Simulation summary

[PET-OMat-S (machine-learned potential)] KCuVN2 (space group P-4m2, tetragonal): lowest optical phonon at the zone centre (negative if imaginary) = 79.91 cm⁻¹
[SevenNet-0 (machine-learned potential)] cubic CsPbCl3 (space group Pm-3m): volume = 37.8 Å³ per atom [measured: volume = 35.22 Å³/atom (diffraction)]
[r²SCAN] C40 chromium disilicide, under biaxial strain of -0.75% in the (0001) plane (remark: without LO-TO splitting): top optical phonon = 497 cm⁻¹ [measured: CrSi2 (P6222): highest zone-centre phonon = 456 cm⁻¹ (the highest Raman-active mode, at 295 K, by Raman spectroscopy, on a single crystal)]
[PBE] Pt2PdNiSi4 (space group Pm, monoclinic), external pressure of 12 GPa: volume = 13.7 Å³ per atom
[PBE] CaZn2O3 (space group C2, monoclinic): volume = 13.9 Å³ per atom
[PBE] Ti3In2Ga3 (space group P-6m2, hexagonal): energy of formation = -0.20 eV per atom
[PBEsol] ZrSi5C3Ge3 (space group P3m1, trigonal): volume = 14.7 Å³ per atom
[MACE-MPA-0 (machine-learned potential)] Mg3Cu5O8 (space group Pm, monoclinic) (remark: without LO-TO splitting): top optical phonon = 528 cm⁻¹
[PBE] LiPd2As (space group Fm-3m, cubic) (remark: without LO-TO splitting): top optical phonon = 347 cm⁻¹
[GW (G0W0 from PBE)] hexagonal H2CdO2, +1% biaxial strain in (0001), no Poisson relaxation: computed smallest direct gap = 3.937 eV
[PBEsol] Mg5Cd3Se8 (space group P222): energy of formation = -0.97 eV per atom
[SevenNet-l3i5 (machine-learned potential)] lanthanum gallate (LaGaO3) (space group C2/m, monoclinic): shear modulus (Hill average) = 43.47 GPa, Young's modulus (Hill average) = 115.7 GPa
[r2SCAN+rVV10] SnHfS2Se2 (space group P2/m): lowest optical phonon at the zone centre (negative if imaginary) = 46.78 cm⁻¹
[PBE] Cu2InGaSe4 (space group I-4), +1% biaxial strain in the (001) plane: energy relative to the unstrained cell = 0.829 meV/atom, mean in-plane stress, positive in tension = 0.626 GPa
[PBEsol] Th3Ge2 (space group P4/mbm, tetragonal), under biaxial strain of -0.75% in the (001) plane: density of states within about 0.2 eV of the Fermi level = 0.852 states/eV per atom, energy relative to the unstrained cell = 1.337 meV/atom, mean in-plane stress, positive in tension = -1.127 GPa
[r²SCAN] thallium bismuth selenide (TlBiSe2) (space group R-3m, rhombohedral): computed band gap = 0.46 eV
[mBJ] rh-indium sesquioxide: computed band gap = 3.14 eV [measured: optical gap = 3.7 eV (corundum (α))]
[PBE+D3(BJ)] WNbS3Te (space group P-6m2): lattice constant a = 3.247 Å, lattice constant c = 25.37 Å, density = 7.176 g/cm³, mean distance to the nearest neighbour = 2.528 Å, shortest distance from Nb to its first shell of neighbours = 2.453 Å, longest distance from Nb to its first shell of neighbours = 2.802 Å
[GW (G0W0 from PBE)] CdSiCS (space group P3m1, trigonal): computed smallest direct gap = 1.681 eV
[HSE06@PBE] CPH6F, free-standing 2D crystal (remark: doubtful): ionization potential = 7.98 eV
[PBE] ScGa2AlO6 (space group R3, rhombohedral): bulk modulus = 192 GPa
[PBE] MoVTe4, free-standing 2D crystal (remark: doubtful): work function = 4.89 eV
[PBE] Cd6SSe2Te3 (space group Cm), -2.25% biaxial strain in the (001) plane: volume = 31.7 Å³ per atom
[PBEsol] La2Co2AlAs (space group P4mm, tetragonal), +1.5% biaxial strain in (001), no Poisson relaxation: density of states within about 0.2 eV of the Fermi level = 0.695 states/eV per atom, spin polarisation near the Fermi level = 6.19 %, largest spin moment on one atom = 0.689 μB